DFT results

Compound  Symmetry  System  Theory  Remark  Result  experiment
FePt2Ni  P4/mmm  -  GGA-PBEsol  -  formation energy from the elements -0.2 eV/atom  -
MnCo2  P-3m1  at 7.5 GPa  GGA-PBEsol  -  computed electronic band gap 0.0 eV  -
orthorhombic CuTlO  Cmme  -  SevenNet-0 (machine-learned potential)  doubtful: it relaxed to a cell whose proportions differ from the given one's by over 8%  formation energy from the elements -0.5 eV/atom  -
trigonal AlGaNAs  P3m1  +0.75% uniaxial strain along [0001]  GGA-PBE  -  average Poisson strain -0.179 %  -
CdZnSeS  Pmm2  -3% biaxial strain in the (001) plane  PBE0+D4  -  computed electronic band gap 2.5 eV  Cd0.5Zn0.5S0.5Se0.5 (wurtzite, P63mc): band gap = 2.43 eV (film, 300 K, optical transmission)
tetragonal Hg4TeSe2S  P-42m  -  PW91  -  Voigt–Reuss–Hill shear modulus 12.89 GPa; Young's modulus (Voigt–Reuss–Hill average) 35.38 GPa; c12 40.57 GPa; c33 56.15 GPa; c44 19.53 GPa; vt (polycrystal) 1.328 km s⁻¹  -
Sn2GeS6  -  2D form, on the lattice of Sn2GeSe6  HSE06 hybrid DFT  -  computed minimum direct energy gap 2.261 eV  -
cubic Ti4Cu3CaO12  Im-3  +1.5% biaxial strain in the (001) plane  GGA-PBEsol  -  magnetic moment 0.1 Bohr magnetons per atom  -
cubic Cr4TbLu  F-43m  -  GGA-PBEsol  -  near-Fermi-level density of states (DOS, window half-width ≈ 0.2 eV) 2.194 states/eV per atom; degree of spin polarisation around EF -48.04 %; largest local spin magnetic moment μ_spin 6.008 Bohr magnetons  -
cubic In4Sb3As  P-43m  -  RPBE  -  Voigt–Reuss–Hill shear modulus 19.26 GPa; Young's modulus (Voigt–Reuss–Hill average) 49.07 GPa; c11 54.14 GPa; c12 27.15 GPa; c44 24.44 GPa; νH 0.274  -
Ni2CuSn  P3m1  -4.5% biaxial strain in the (0001) plane, other dimensions held  GGA-PBE  -  near-Fermi-level density of states (DOS, window half-width ≈ 0.4 eV) 0.527 states/eV per atom; total energy per atom referenced to zero strain 69.82 meV/atom; average in-plane stress (tensile positive) -20.79 GPa  -
tetragonal SnTiPb2O6  P4/mmm  -  AM05  -  computed minimum direct energy gap 1.848 eV  -
hexagonal NbVHf2N4  P-6m2  on the lattice of Hf2TaNbN4  r2SCAN meta-GGA  -  average nearest-neighbor distance ⟨dNN⟩ 2.213 angstrom; average distance from the V site to its 6 nearest neighbors 2.166 angstrom  -
Mg4SSe3  Cm  Cm order with 46% unlike pairs  r2SCAN meta-GGA  doubtful: it includes the strain energy of another functional's geometry  formation energy from the elements -1.5 eV/atom  -
L12 NbRu3  Pm-3m  -  GGA-PBE  -  c44 174.0 GPa; νH 0.295; polycrystalline longitudinal elastic wave velocity vl 6.363 km s⁻¹; vt (polycrystal) 3.429 km s⁻¹; θD from elastic constants 464.0 K  -
monoclinic Ge5Sn  P2/m  -  GFN1-xTB (tight binding)  -  cell volume per atom 25 Å³/atom  -
CsCl-type AgMg  -  at 12 GPa  GGA-PBE  -  cell volume per atom 16 Å³/atom  AgMg (Pm-3m) at ambient pressure: volume = 16.85 Å³/atom (diffraction)
body-centered cubic W  -  -  WC  -  near-Fermi-level density of states (DOS, window half-width ≈ 0.2 eV) 0.467 states/eV per atom; ⟨vF⟩ 8.258 10⁵ m/s  -
tetragonal CdTlAg4La2  P4/mmm  -  optB88-vdW  -  lowest zone-center optical phonon frequency (negative if imaginary) -28.47 1/cm  -
C15 Zn2Zr  Fd-3m  -  DFT-LDA  -  near-Fermi-level density of states (DOS, window half-width ≈ 0.2 eV) 1.230 states/eV per atom  -
Mo2N  I41/amd  +1.5% uniaxial strain along [100]  MACE-MPA-0 (machine-learned potential)  -  cell volume per atom 12 Å³/atom  unstrained Mo2N (I41/amd): volume = 11.76 Å³/atom (diffraction)
tetragonal NbTaCs2O6  P4/mmm  -  r2SCAN meta-GGA  without LO-TO splitting  top zone-centre optical mode 660 1/cm  -
CuGaO2  Cmc21  +1.5% biaxial strain in the (001) plane  rev-vdW-DF2  doubtful  near-Fermi-level density of states (DOS, window half-width ≈ 0.2 eV) 0.111 states/eV per atom  -
cubic ZnTe  -  -  r2SCAN meta-GGA  -  νH 0.283; polycrystalline longitudinal elastic wave velocity vl 3.856 km s⁻¹; vt (polycrystal) 2.121 km s⁻¹; θD from elastic constants 230.2 K  Poisson's ratio = 0.31, longitudinal speed of sound = 3.8 km/s (298 K), Debye temperature = 220 K (from elastic constants, from measured elastic constants)